DFT results

compound; space group; system; functional; remark; result; lab value
AlBiFe2O6; R3; +1.5% uniaxial strain along [0001], other dimensions held; SCAN; -; net magnetic moment μ 0.00 μB per atom; -
CuAu-ordered AlGaAs2; -; +1% uniaxial strain along [100]; LDA; -; volume 22.2 Å3/atom; -
InTiAs2; P3m1; -; PET-OMat-S (machine-learned potential); -; ΔE_f -0.21 eV atom⁻¹; -
Ruddlesden-Popper Ba2ZrO4; -; -3% uniaxial strain along [110]; PET-OMAD-S+D3(BJ) (machine-learned potential); -; volume 16.1 Å3/atom; unstrained Ba2ZrO4 (I4/mmm): volume 17.16 Å³/atom (diffraction)
Ca2Mg2OF6; Pmmn; +1% biaxial strain in the (001) plane; PBEsol; -; electron band mass 0.50 m_0; -
PbAl2HfO6; P4/mmm; -; SevenNet-0+D3(BJ) (machine-learned potential); -; volume 10.2 Å3/atom; -
sphalerite-type cadmium telluride; -; -1.6% uniaxial strain along [001]; r2SCAN; without LO-TO splitting; highest phonon wavenumber at q = 0 (without LO–TO splitting) 137 cm^-1; unstrained CdTe (F-43m): highest zone-centre phonon 141 cm⁻¹ (Raman scattering)
indium monosulfide; -; isolated sheet, +0.75% uniaxial strain in its plane, at right angles to a shortest lattice vector; HSE06@PBE; -; VBM depth below vacuum 6.89 eV; -
CuPt-ordered Ga2PAs; R3m; -; PET-OMat-S+D3(BJ) (machine-learned potential); -; "elastic constant C44 38.96 GPa; ν_H 0.254; Vickers hardness (empirical model) 6.643 GPa; polycrystalline longitudinal sound velocity 5.307 km/s; transverse sound velocity v_t of the polycrystalline aggregate 3.049 km/s; Debye temperature Θ_D from the average sound velocity 362.5 K"; -
MoWS3Se; Pm; -; rVV10; -; ΔE_f -0.84 eV atom⁻¹; -
Ba3Mg2Bi3; P-4m2; -; PBE+D3; doubtful: the average over energy may be far from the value at the Fermi level itself, and can even change the other way; density of states N(E) averaged over approximately E_F ± 0.2 eV 0.386 states/eV per atom; -
SnSSe; P-3m1; on the lattice of ZrSSe; LDA (VWN); -; computed lowest direct band-gap energy E_dir 0.777 eV; -
aluminum fluoride; Pm-3m; -; BLYP; -; incompressibility 104 GPa; AlF3 (R-3c): bulk modulus 53.06 GPa (powder, 295 K, diamond-anvil X-ray diffraction)
Zn2SnSiO6; R3; +1.2% biaxial strain in the (0001) plane; r2SCAN; -; electron band mass 0.27 m_0; -
Hf2CN; P4/mmm; -; PBE; -; "crystal density 13.15 g cm⁻³; average distance from each atom to its closest neighbor 2.294 Å; cell length a 3.247 Å; lattice constant c 4.588 Å; ⟨d⟩ from the Hf site to its 6 NNs 2.295 Å"; -
Ga6P2As3Sb; Cm; -; PBE0@PBE; -; computed electronic band gap 1.52 eV; -
Sn4Ta4C5Ge3; P3m1; -; rev-vdW-DF2; -; ΔE_f 0.41 eV atom⁻¹; -
LaMn2Ge2C; P4/mmm; -; MACE-MPA-0 (machine-learned potential); -; elastic constant C44 54.81 GPa; -
LiBaB3S6; Cc; +2% biaxial strain in the (001) plane; PBE; doubtful; direction-averaged hole mass m_h (harmonic mean) 1.779 m_0; -
In4AsN3; Cm; -; PET-MAD-S 1.6 (machine-learned potential); -; ΔE_f 0.00 eV atom⁻¹; -
KWN2F; P4/mmm; on the lattice of RbWN2F; rSCAN; -; computed electronic band gap 0.00 eV; -
K2SbNbO6; P4/mmm; -0.8% biaxial strain in the (001) plane; PET-OMAD-S (machine-learned potential); -; volume 12.5 Å3/atom; -
MnFePtCo9; P3m1; -; PET-OMat-S (machine-learned potential); -; volume 11.6 Å3/atom; -
B2 HfCo; Pm-3m; -; r2SCAN; not the ground state; computed electronic band gap 0.00 eV; -
TaWSe4; C2/m; -; PBE+D3(BJ); -; volume 20.5 Å3/atom; -
wurtzite AlP; P63mc; -; MACE-MPA-0 (machine-learned potential); -; volume 20.8 Å3/atom; -
rubidium tin bromide; Pm-3m; -; PBE+D3(BJ)+SOC; doubtful: the gap is so narrow that the bands may be inverted; direction-averaged hole mass m_h (harmonic mean) 0.045 m_0; -
PtCu3Al4; P4/mmm; -; EAM (force field); doubtful: it relaxed to a cell whose proportions differ from the given one's by over 8%; minimum optical phonon frequency ω_min at the Γ point (imaginary modes negative) 65.32 cm^-1; -
La2PbTiO6; R-3; -; PBEsol; -; computed electronic band gap 2.12 eV; -
B1 erbium monosulfide; -; -; r2SCAN; not the ground state; volume 21.0 Å3/atom; volume 20.15 Å³/atom (diffraction)
BaSrO2; R-3m; +2.25% shear strain between [0001] and [11-20]; LDA; -; "strain energy per atom 1.691 meV per atom; tangential stress 1.313 GPa"; -
AuZn2Sn2; Ccc2; -; PBE+D3(BJ); doubtful: it includes the strain energy of another functional's geometry; ΔE_f 0.02 eV atom⁻¹; -